Simulation summary

At the r²SCAN level, the point defect Y_Th in Th3P4-type Th3As4 (on 1 of 12 sublattice sites) shows a calculated widest gap near the Fermi level of 0.463 eV and a calculated gap between filled and empty levels of 0.000 eV. Experimentally, undoped Th3As4 (I-43d) has a band gap of 0.43 eV (experimental value quoted from the Gmelin handbook). According to rev-vdW-DF2, ScSCl (Pmmn) (remark: doubtful) has an electron effective mass of 0.85 electron masses. According to OFR2, the (010) strontium orthogermanate surface (Fddd) (10.4 Å slab) has an ionization energy of 5.0 eV. According to optB88-vdW, Mo substituting for Ru in CaNiRuGe2 (I-4m2) (1 in 5) has a density of states within about 0.4 eV of the Fermi level of 0.458 states/eV per atom. According to LDA, SnTiS4 (Imma) has a formation energy of -0.9 eV per atom. At the PBEsol level, V4Mn5Ti3Zr4 (I4mm) shows a magnetic moment of 0.0 μB per atom. At the r2SCAN+rVV10 level, anti-CdI2-type dititanium oxide shows a density of states within about 0.4 eV of the Fermi level of 0.353 states/eV per atom. According to r²SCAN, the (110) MnWTa2 surface (P4/mmm) (8.8 Å slab) (remark: doubtful: a missing or small moment may come from starting with too little spin, or none) has a work function of 4.8 eV. According to PBEsol, Sr substituting for Ca (6-fold site) in Ca5Ir3O12 (P-62m) (1 in 10) has a substitution energy of 0.3 eV. According to PBEsol, Ag3SiF7 (Cm) has a lattice constant a of 8.634 Å, a lattice constant b of 7.078 Å and a lattice constant c of 5.797 Å. According to optB86b-vdW, Nb2TiSi5Ge (C2) (remark: doubtful: it includes the strain energy of another functional's geometry) has an energy of mixing from TiNb2Ge6 and TiNb2Si6 in the C222 structure of 11.81 meV/atom. At the HSE06 level, Cu2Ce2O2TeS (Imma) shows a largest spin moment on one atom of 0.964 μB.